First-principles data

When Sr2LaAl9 in R-3m is calculated with HSE06, the computed band-gap energy is 0.00 eV. We ran r2SCAN on K2RbBiF6 in R3 (+1% biaxial strain in the (11-20) plane) and found that its elastic strain energy is 0.380 meV atom⁻¹ and its mean in-plane normal stress in the tension-positive convention is 0.296 GPa. When RhCu4Al5 in P4/mmm is calculated with PBEsol, the volume per atom is 13.0 Å3/atom. We ran PBEsol on Ag3NiCu2Sn2 in Amm2 and found that its volume per atom is 15.8 Å3/atom. When BaSrAgBi in F-43m is calculated with PET-OMAD-S (machine-learned potential), the B0 is 32 GPa. When Al7PAs6 in R3m is calculated with PBEsol, the volume per atom is 22.5 Å3/atom. We ran LDA on MgTiIrIn in F-43m and found that its conduction-band effective mass is 2.00 m0. We ran mBEEF on Ca2Mg3Pd2 in C2/m (+2% (001) biaxial strain) and found that its mean density of states in a window of roughly ±0.2 eV centred on EF is 0.503 states/eV per atom. When ZrNbGe2Sb2 in P4mm is calculated with mBEEF, the mean density of states in a window of roughly ±0.2 eV centred on EF is 0.285 states/eV per atom. When MgBeGe2As4 in I-4 is calculated with PBEsol, the crystal density is 4.507 g cm⁻³, the mean nearest-neighbour distance is 2.355 Å, the lattice constant a is 5.616 Å, the cell length c is 11.17 Å and the average nearest-neighbor distance around As (CN = 4) is 2.431 Å. We ran r2SCAN on Au2ZrP2 in P-3m1 (remark: without LO-TO splitting) and found that its maximum zone-center phonon frequency (no LO-TO splitting) is 296 1/cm. When Li2SnN2 in P-3m1 is calculated with LDA, the computed band-gap energy is 2.06 eV. When RbKCsRhH6 in P3m1 is calculated with rev-vdW-DF2, the formation enthalpy is -0.29 eV per atom. When Na6OTe2 in Fm-3m is calculated with HSE06, the volume per atom is 25.0 Å3/atom. We ran HSE06 on ordered IrAsTe0.25Se0.75 in R3 and found that its lowest Γ-point phonon frequency excluding acoustic modes (imaginary reported as negative) is 116.6 1/cm. When HfNb2Mo3 in Cmmm (keeping the TaNb2Mo3 lattice) is calculated with r2SCAN, the λep is 0.665 and the electron mean free path at 300 K is 6.550 nm. We ran Stillinger-Weber (force field) on CdHg3Te4 in I-42m and found that its volume per atom is 33.8 Å3/atom. When K4CdAs2 in R-3m is calculated with PBEsol, the conduction-band effective mass is 0.23 m0. When wolframite-type scandium orthoniobate in P2/c is calculated with r2SCAN, the lattice constant a is 4.821 Å, the lattice constant b is 5.688 Å, the cell length c is 5.093 Å, the crystal density is 4.801 g cm⁻³, the mean nearest-neighbour distance is 1.942 Å and the conventional unit-cell parameter β is 91.08 degrees. When V2Ru3Zn in P4/mmm is calculated with WC, the mean density of states in a window of roughly ±0.2 eV centred on EF is 0.650 states/eV per atom. When Mo2RuCu in P4mm is calculated with r2SCAN, the lattice constant a is 3.181 Å, the cell length c is 5.612 Å, the crystal density is 10.43 g cm⁻³ and the mean nearest-neighbour distance is 2.626 Å. When HfGe2 (hafnium digermanide) in Fddd (keeping the TiGe2 lattice) is calculated with PBEsol, the computed band-gap energy is 0.00 eV. Measurements on unstrained HfGe2 (Cmcm) find a band gap of 0 eV (a metal, no gap). When CdGa4Bi4Se in R3m is calculated with PET-OMat-S+D3(BJ) (machine-learned potential), the formation enthalpy is -0.02 eV per atom. We ran PBEsol+D3 on zinc blende cadmium(II) telluride (uniaxially strained by +1.6% along [110], zero transverse strain) (remark: without LO-TO splitting) and found that its maximum zone-center phonon frequency (no LO-TO splitting) is 156 1/cm. In experiments on unstrained CdTe (F-43m), the highest zone-centre phonon is 141 cm⁻¹ (Raman scattering).